| Crystal | Symmetry | System | Method | Remark | Result | experiment |
|---|---|---|---|---|---|---|
| Cd4ZnHgTe6 | Pm | +1.5% uniaxial strain along [010] | PBEsol | - | harmonic mean of the directional hole effective masses 0.107 m0; strain energy per atom 0.938 meV/atom; uniaxial stress (tension positive) 0.603 GPa | - |
| orthorhombic HfTaSiO₆ | Imm2 | - | r2SCAN | - | N(E) within ~0.2 eV of EF 0.119 states/eV per atom | - |
| Rb2PtCl4 | P4/mmm | +3% uniaxial strain along [110], other dimensions held | PBEsol | - | mean NN distance 2.609 Å; shortest Cl–neighbor distance in the first coordination shell 2.306 Å; longest Cl bond length in the first coordination shell 2.307 Å | - |
| tetragonal intermetallic Nb₆RhPt | P4/mmm | - | PET-MAD-S 1.6 (machine-learned potential) | - | lowest zone-centre optic mode frequency (negative when imaginary) 31.19 cm^-1 | - |
| CsGaSeTe | Pmm2 | - | LDA | - | N(E) within ~0.2 eV of EF 0.170 states/eV per atom; mean magnitude of the group velocity on the Fermi surface 3.176 10⁵ m/s | - |
| CdMgTe2 | Pmmm | on the lattice of CdMnTe2 | PBE | doubtful | N(E) within ~0.4 eV of EF 0.204 states/eV per atom | - |
| TaNb3N4 | R-3m | - | PBEsol | - | V/N 10.5 Å3/atom | - |
| Ga4SeS3 | P3m1 | +2.4% biaxial strain in the (0001) plane | PBE+D3(BJ) | - | ε⊥ (normal to the (0001) plane) -1.370 % | - |
| double perovskite tricalcium tungstate | - | (001)-plane biaxial strain: -0.8% | HSE06@PBE | - | theoretical smallest valence-to-conduction band gap at the same k-point 5.199 eV | - |
| Eu3PBi | P-6m2 | - | PET-OMat-S (machine-learned potential) | - | bulk modulus B 27 GPa | - |
| tetragonal lead rhodium oxide Pb₂Rh₂O₅ | P4/mmm | - | PBEsol | doubtful | E_f -0.72 eV per atom | - |
| Pt4Co2Ge3 | Amm2 | - | PBE | - | longest Ge bond length in the first coordination shell 2.840 Å | - |
| tetragonal intermetallic RuNiCu | I4mm | ε_[100] = +0.5%, uniaxial | PBE | - | V/N 12.4 Å3/atom | - |
| TiSnSSe₃ | - | two-dimensional structure, εxx = +3%, other strain components zero, x ∥ shortest lattice vector | WC+SOC | - | theoretical VBM–CBM gap 0.00 eV | - |
| trigonal magnesium tin nitride | P3m1 | 8 GPa | PBE | - | theoretical VBM–CBM gap 0.00 eV | MgSnN2 (alloy, Fm-3m) at ambient pressure: band gap = 2.3 eV |
| rhombohedral GST124 | R-3m | +2.4% equibiaxial strain in (0001), other strain components zero | PET-OMat-S (machine-learned potential) | - | strain energy per atom 10.23 meV/atom; average in-plane stress (σxx + σyy)/2 (tensile > 0) 2.152 GPa | - |